| Formula | Symmetry | System | Theory | Remark | Result | expt. |
|---|---|---|---|---|---|---|
| TlGaF<sub>6</sub> | R-3 | - | r2SCAN+rVV10 | - | holes' distance to the next band at their edge 0.10 eV; holes' least distance to the next band, among the states near their edge 0.04 eV | - |
| homoepitaxial Pd(100) film grown at 390 K and 0.001 ML/s | - | - | VASP (PBE) | - | terrace barrier 0.737 eV; log10 of the islands per cm² 12.18; seed left bare at 1 ML 30.8 %; atoms swapped into the seed 0.0 % | - |
| PbTeO<sub>3</sub> (lead(II) tellurite) | I4mm | - | rev-vdW-DF2 | - | volume 19.1 Å³ per atom | PbTeO3 (C2/c): volume = 17.79 Å³/atom (diffraction) |
| orthorhombic lead zirconium oxide | - | - | DFT-r2SCAN | - | calculated band gap 3.26 eV | - |
| BaThI<sub>6</sub> | P-31c | - | r2SCAN+rVV10 | - | formation energy -1.60 eV per atom | - |
| SrS<sub>2</sub> (strontium disulfide) | I4/mcm | - | DFT-HSE06 | - | calculated band gap 2.35 eV | SrS2 (C2/c): band gap = 2.47 eV (nanostructure, diffuse reflectance) |
| HfCoP | Pnma | (012) facet | PET-MAD | - | adsorption energy of whole N2 by a learned potential, which relaxed the structures -1.71 eV | - |
| LaCo<sub>2</sub>As<sub>2</sub> | I4/mmm | - | DFT-r2SCAN | - | magnetic moment 0.40 μB per atom | net moment = 0.176 μB/atom (with 1.98 Co atoms per formula unit, at 10 K, from the magnetisation in a field, on a polycrystal) |
| Zn<sub>2</sub>GeSe<sub>4</sub> | I-42m | - | G₀W₀@r2SCAN | - | calculated band gap by G0W0 2.89 eV | - |
| Tl primary knock-on atom in GaSb | - | - | Our DFT code (PBE, frozen lattice) | - | displacement threshold 7.15 eV; least electron energy that displaces 459 keV; energy of the Frenkel pair 5.14 eV; barrier against return 2.01 eV | - |
| Re<sub>4</sub>As<sub>6</sub>Se<sub>3</sub> | R3m | - | DFT-r2SCAN | - | formation energy -0.25 eV per atom | - |
| Hg2Zr5N4 | R-3m | - | DFT-r2SCAN | - | states at Fermi level 0.288 per eV per atom | - |
| LiAlSnSe<sub>4</sub> | I-4 | - | r2SCAN+rVV10 | - | density 4.27 g/cm³; cohesive energy 3.68 eV/atom | - |
| HfSiS | P4/nmm | - | DFT-r2SCAN | - | density 7.94 g/cm³; energy above competing phases -74 meV/atom; cohesive energy 5.92 eV/atom; states at Fermi level 0.12 per eV per atom | - |
| Pd<sub>2</sub>CuAg<sub>5</sub> | P4/mmm | (001) facet | DFT-r2SCAN | on the second side of (001), nearest to Ag | barrier to splitting gaseous H2 in r2SCAN 1.05 eV; energy of H2's fragments side by side in r2SCAN 0.51 eV; transition-state energy for splitting H2 in r2SCAN 1.05 eV | - |
| tetradymite-type Hf<sub>2</sub>PTe<sub>2</sub> | - | (0001) facet | DFT-r2SCAN | - | surface energy 0.04 J/m² | - |
| PdTl2 | P-3m1 | - | DFT-r2SCAN | - | density 11.24 g/cm³; energy above competing phases 155 meV/atom; cohesive energy 2.77 eV/atom; states at Fermi level 0.40 per eV per atom | - |
| TlICl | I4/mmm | - | r2SCAN+rVV10 | - | magnetic moment 0.00 μB per atom | - |
| Cd(IO3)2 | C2/c | - | r2SCAN+U, scaled to measurement | - | energy of Mn²⁺'s emission from r2SCAN+U 2.35 eV | - |
| orthorhombic MnAl<sub>6</sub> | - | - | DFT-r2SCAN | - | largest atomic moment 1.63 μB; magnetisation 0.00 T; size of the spin polarisation at Fermi level 0.0 %; lead of parallel spins over the best other order -39 meV per magnetic atom | - |
| LaNi<sub>2</sub>P<sub>2</sub> | I4/mmm | (001) facet | RPBE | - | barrier to splitting gaseous N2 in RPBE 1.82 eV; barrier to splitting adsorbed N2 in RPBE 2.32 eV; transition-state energy for splitting N2 in RPBE 1.82 eV; adsorption energy of whole N2 in RPBE -0.50 eV; energy of N2's fragments side by side in RPBE -0.88 eV | - |
| C14 Laves phase ThTc<sub>2</sub> | - | (0001) facet | DFT-PBE | - | surface energy 1.73 J/m² | - |
| RhCu<sub>6</sub>Au | Immm | - | DFT-r2SCAN | - | density 11.17 g/cm³; energy above competing phases 36 meV/atom; cohesive energy 4.01 eV/atom; states at Fermi level 0.36 per eV per atom | - |
| SnSe:Na ([Na] = 10^19.35 cm⁻³, growth temperature 460 °C, anion share 1) | - | - | VASP (PBEsol with hybrid band edges) | - | log10 of the holes per cm³ 19.37; log10 of the compensating charge per cm³ 14.12; supersaturation -0.195 eV | - |
| SiC: 4H-SiC with 2 N and 1 Si added, structure 80bd8b | - | - | Our DFT code (PBEsol) | - | energy from the start 0.49 eV | - |
| Ho<sub>2</sub>NiBi<sub>4</sub> | P-4m2 | - | DFT-r2SCAN | - | volume 26.7 Å³ per atom | - |
| layer of AlInAs<sub>2</sub> on −2%-strained Al<sub>3</sub>InAs<sub>2</sub>Sb<sub>2</sub>, starting with the anion plane | - | - | DFT-PBEsol | - | size of the barrier's strain 0.202 % | - |
| Nd<sub>2</sub>GaAlO<sub>6</sub> | P2<sub>1</sub>/c | - | DFT-r2SCAN | - | formation energy -3.25 eV per atom | - |
| Gd3Ni2 | C2/m | - | DFT-r2SCAN | - | density 8.49 g/cm³; energy above competing phases -3 meV/atom; cohesive energy 4.53 eV/atom; states at Fermi level 0.84 per eV per atom | - |
| Ir<sub>4</sub>Cd<sub>2</sub>B<sub>3</sub> | P-3m1 | - | r2SCAN+rVV10 | the magnetic order is undecided | largest atomic moment 0.14 μB; magnetisation 0.06 T; size of the spin polarisation at Fermi level 14 %; lead of parallel spins over the best other order 3 meV per magnetic atom | - |
| knock-on displacement of Hg in GaAs at a strain of −2.5% | - | - | PBEsol with the dimer method | - | barrier against return 0.0853 eV | - |
| Na<sub>2</sub>SnS<sub>3</sub> | C2/m | - | DFT-r2SCAN | - | binding energy of a hydrogen-like donor 30.10 meV; orbital radius of a hydrogen-like donor 19.1 Å; static permittivity that screens a point charge 12.5 | - |